First-principles data

When the potassium lithium platinum oxide K2Li2PtO4 (C2/m) (+1% uniaxial strain along [001], other dimensions held) is calculated with HSE06, the lowest optical phonon at the zone centre (negative if imaginary) is 82.97 cm⁻¹. When AgPt2Cu (Pmmm) is calculated with SevenNet-0 (machine-learned potential) (remark: without LO-TO splitting), the top optical phonon is 189 cm-1. We ran DD-r²SCANH on ordered Sc0.4Al0.6N (Imm2) and found that its calculated smallest direct gap is 4.496 eV. We ran WC on the indium gallium aluminum phosphide In2GaAlP4 (P3m1) and found that its calculated band gap is 0.67 eV. Experimentally, Al0.25Ga0.25In0.5P (alloy, F-43m) has a band gap of 2.25 eV (disordered alloy, at direct-indirect crossover composition). We ran rVV10 on WTaSe3S (Pm) (-0.75% biaxial strain in the (001) plane) and found that its lowest optical phonon at the zone centre (negative if imaginary) is 57.94 cm⁻¹. We ran r²SCAN+SOC on CsNdO2 (R-3m) and found that its largest spin moment on one atom is 2.715 μB and its largest orbital moment on one atom, in size is 0.561 μB. When intermetallic CuNiGaAl (P4mm) (on the lattice of PdNiGaAl) is calculated with MS0, the density of states within about 0.2 eV of the Fermi level is 0.239 states/eV per atom and the mean Fermi velocity is 8.750 10⁵ m/s. When the barium tungsten molybdenum oxide Ba2WMoO8 (I-4) is calculated with HSE06, the volume is 16.9 Å³/atom. We ran GGA-PBEsol on Ca4AsSeSCl (I-4m2) (+1% uniaxial strain along [100], other dimensions held) (remark: doubtful) and found that its static permittivity is 13.4. We ran PET-OMat-S (machine-learned potential) on intermetallic CaLaYZn (I4/mmm) and found that its shear modulus (Hill average) is 16.35 GPa, its Young's modulus (Hill average) is 41.30 GPa, its elastic constant C11 is 58.55 GPa, its elastic constant C12 is 15.12 GPa, its elastic constant C13 is 21.09 GPa and its elastic constant C33 is 34.91 GPa. When ordered Mg0.2Cd0.8O (I-4) is calculated with GGA-PBEsol, the lowest optical phonon at the zone centre (negative if imaginary) is 77.19 cm⁻¹. When the chromium aluminum boride Cr2AlB (P6_3/mmc) (+0.8% uniaxial strain along [11-20]) is calculated with r²SCAN+rVV10, the calculated band gap is 0.00 eV. We ran r²SCAN on ordered Ge0.25Si0.75 (P-6m2) (-3% biaxial strain in the (0001) plane) and found that its lattice constant a is 3.750 Å, its lattice constant c is 12.90 Å, its density is 3.315 g/cm³, its mean distance to the nearest neighbour is 2.325 Å, its shortest distance from Si to its first shell of neighbours is 2.316 Å and its longest distance from Si to its first shell of neighbours is 2.399 Å. When Al2GaBSb4 (R3m) is calculated with PET-OMat-S (machine-learned potential) (remark: without LO-TO splitting), the top optical phonon is 531 cm-1. When cubic BAs (F-43m) (at 12 GPa) is calculated with r²SCAN, the volume is 12.7 Å³/atom. Experimentally, BAs (F-43m) at ambient pressure has a volume of 13.63 Å³/atom (diffraction). When PdSe2Br6 (P-1) is calculated with r²SCAN+D3(BJ), the longest distance from Pd to its first shell of neighbours is 2.455 Å. When intermetallic Sr2Ga2Al (Immm) is calculated with MACE-MPA-0 (machine-learned potential) (remark: doubtful: it relaxed to a cell whose proportions differ from the given one's by over 8%), the shear modulus (Hill average) is 18.69 GPa, the Young's modulus (Hill average) is 47.22 GPa, the Poisson's ratio (Hill average) is 0.263, the longitudinal speed of sound in a polycrystal is 3.782 km/s, the transverse speed of sound in a polycrystal is 2.144 km/s and the elastic Debye temperature is 234.0 K. We ran AM05 on intermetallic PtAg (Pmmn) and found that its energy of formation is 0.00 eV/atom. We ran GGA-PBEsol on InGeAlTe3 (P3m1) and found that its volume is 26.8 Å³/atom. When CrVO4-type VInO4 (-1.6% uniaxial strain along [100]) is calculated with HSE06, the calculated smallest direct gap is 4.748 eV. When intermetallic Fe2Rh4SnPb (Cmmm) is calculated with HSE06, the density of states within about 0.4 eV of the Fermi level is 0.241 states/eV per atom, the spin polarisation near the Fermi level is -9.09 %, the highest zone-centre vibration of the computed cell is 233.7 cm⁻¹, the largest spin moment on one atom is 3.622 μB and the energy of mixing from FeRh2Sn and FeRh2Pb in the I4/mmm structure is 2.040 meV/atom. When ordered HgS0.2Se0.8 (I-4m2) is calculated with PET-MAD-S 1.6 (machine-learned potential), the energy of formation is -0.25 eV/atom. When Ba4SeTe3 (Pmmm) is calculated with MACE-MPA-0 (machine-learned potential), the energy of formation is -1.86 eV/atom. When the calcium indium sulfide Ca2In2S5 (P-3m1) (+1.6% biaxial strain in the (0001) plane, other dimensions held) is calculated with PET-MAD-S 1.6+D3(BJ) (machine-learned potential) (remark: without LO-TO splitting), the top optical phonon is 397 cm-1.